First-principles data

With HSE06, we obtain for the point defect Cl_O in BaZnOS (space group P3m1) (1 out of 9) a theoretical largest eigenvalue gap in the neighborhood of the Fermi level of 3.132 eV and a theoretical gap between the highest occupied and lowest unoccupied levels of 0.000 eV. Experiment gives undoped BaZnOS (Cmcm) a band gap of 3.9 eV (powder, diffuse reflectance).
With LDA, we obtain for a neutral Pt vacancy (site 2 of 4) in Sc2Pt9Zn (space group P4/mmm) (24-atom cell, from the pure elements) (remark: doubtful: it includes the strain energy of another functional's geometry) a defect formation energy of 2.40 eV.
With r2SCAN, we obtain for CuAg₃Zn₂Si₂S₈ (space group C2) a harmonic average of the effective mass of holes over crystal directions of 1.005 m_e and a ΔE_mix vs. I4̄ Cu₂ZnSiS₄ and I4̄ Ag₂ZnSiS₄ of 5.276 meV/atom.
Calculations on the point defect Nᵢ (q = 0) in LaFe₃Ge₂ (space group P6₃/mmc) (36-atom supercell, elemental reference states) with r2SCAN yield a defect formation energy of -0.41 eV.
Calculations on the point defect Se_S (q = 0) in ordered CdS₀.₂₅Se₀.₇₅ (space group Amm2) (32-atom supercell, elemental reference states) with optPBE-vdW (remark: doubtful: it includes the strain energy of another functional's geometry) yield a defect formation energy of 0.32 eV.
With HSE06, we obtain for the point defect Au_W in WGe₂ (space group I4/mmm) (1 out of 9) a substitution energy E_sub of 2.60 eV.
With r2SCAN, we obtain for the point defect Nᵢ (q = 0) in GaAlNP (space group Pmn2₁) (32-atom supercell, elemental reference states) (remark: doubtful: it includes the strain energy of another functional's geometry) a defect formation energy of 0.68 eV.
With WC, we obtain for CaMgB₈ (space group Pmn2₁) (remark: doubtful: it includes the strain energy of another functional's geometry) an enthalpy of formation of -0.23 eV/atom.
Calculations on Y₅Ir₂Ga (space group Fmmm) with vdW-DF yield a DOS near EF (about ±0.4 eV) of 0.953 states/eV per atom.
Calculations on the (100) surface plane of InAlAsSb (space group Pmmn) (film 12.5 angstroms in thickness) with HSE06 (remark: doubtful) yield a work function φ of 4.15 eV.
Calculations on the (101̄0) surface plane of Ti₂Pt₃Cu₃ (space group R32) (film 8.1 angstroms in thickness) with HSE06 yield a theoretical E_gap of 0.00 eV.
With HSE06, we obtain for the (101̄0) surface plane of PdTl₂F₆ (space group P3̄m1) (film 10.2 angstroms in thickness) an E_vac − E_VBM of 7.88 eV.
Calculations on the (100) surface plane of HfTiTa₂Ge₂ (space group I4mm) (film 5.7 angstroms in thickness) with PET-OMat-S (machine-learned potential) yield a specific surface energy of 2.09 J/m^2.
Calculations on the (010) surface of CaLaNiCu (space group Amm2) (7.9 Å film) with HSE06 yield a theoretical E_gap of 0.00 eV.
With HSE06, we obtain for Au₇Ag₆ (space group R3̄m) a DOS near EF (about ±0.4 eV) of 0.231 states/eV per atom.
With MACE-MPA-0 (machine-learned potential), we obtain for Sc2Al3Ge2 (space group C2/m) a bulk modulus B0 of 88 GPa.
With HSE06, we obtain for the (110) surface plane of Rh₈Cu (space group I4/mmm) (film 22.6 angstroms in thickness) a work function φ of 5.17 eV.
With r2SCAN, we obtain for the point defect V_Ba (q = 0) in Ba₂CaTaO₆ (space group C2/m) (30 atoms per supercell) a mean radial shift ⟨Δr⟩ of the defect's first neighbours (negative if inward) of 0.145 Å and a greatest distance moved by any host atom of 0.392 Å.
With SOGGA11, we obtain for the point defect Nb_Cr (q = 0) in Nb₂CrMn (space group Fm3̄m) (32-atom supercell, elemental reference states) (remark: doubtful: it includes the strain energy of another functional's geometry) a defect formation energy of 0.53 eV.
With HSE06, we obtain for the point defect Hf_Pd in 1T-PdTe₂ (1 out of 9) a DOS near EF (about ±0.4 eV) of 0.351 states/eV per atom.
Calculations on the (010) surface plane of Ca₃Zn₄ (space group Immm) (film 6.6 angstroms in thickness) with r2SCAN+rVV10 (remark: doubtful) yield a DOS near EF (about ±0.2 eV) of 0.691 states/eV per atom.
Calculations on La₂IrPd (space group Fm3̄m) with r2SCAN yield a DOS near EF (about ±0.4 eV) of 0.557 states/eV per atom.
With PBEsol, we obtain for Ti3Ir2CoInGaAl (space group Pm) a DOS near EF (about ±0.4 eV) of 0.610 states/eV per atom, a spin polarization ratio near the Fermi energy of 2.89 %, a maximum spin magnetic moment on a single atom of 0.288 Bohr magnetons and a ΔE_mix vs. Amm2 Ti₃Ir₂CoGa₂Al and Amm2 Ti₃Ir₂CoIn₂Al of 0.301 meV/atom.
Calculations on the point defect S_Se in HgAl₂SeTe₃ (space group P1) (1 out of 5) with r2SCAN+rVV10 (remark: doubtful: it includes the strain energy of another functional's geometry) yield a substitution energy E_sub of -0.32 eV.
With HSE03, we obtain for the (110) surface plane of BaSc₄Al₅ (space group P4/mmm) (film 9.8 angstroms in thickness) a DOS near EF (about ±0.2 eV) of 0.525 states/eV per atom.
With revTPSS, we obtain for Cr12Pd3Rh (space group Fm-3) (remark: doubtful: it includes the strain energy of another functional's geometry) a ΔE_mix vs. Pm3̄n Cr₃Rh and Pm3̄n Cr₃Pd of 3.796 meV/atom.
With GAM, we obtain for Y2Pt3Al (space group P63/mmc) a DOS near EF (about ±0.4 eV) of 0.542 states/eV per atom.
Calculations on ordered Ag₂Al₀.₅Ga₀.₅ (space group Pmc2₁) with MS-B86bl yield a DOS near EF (about ±0.4 eV) of 0.275 states/eV per atom.
With r2SCAN, we obtain for the (11-20) surface of Nb2CuCS2 (space group P3m1) (6.6 Å film) a work function φ of 4.51 eV.
With HSE12, we obtain for the (110) surface plane of LiZrPtGa (space group F4̄3m) (film 8.9 angstroms in thickness) (remark: doubtful: it includes the strain energy of another functional's geometry) a specific surface energy of 1.88 J/m^2.
Calculations on the point defect Ge_As in Ti₄AuAsN₂ (space group P6̄m2) (1 out of 4) with PBEsol yield a substitution energy E_sub of 0.52 eV.
With r2SCAN, we obtain for PtSnTa2Se8 (space group P3m1) a DOS near EF (about ±0.4 eV) of 0.311 states/eV per atom.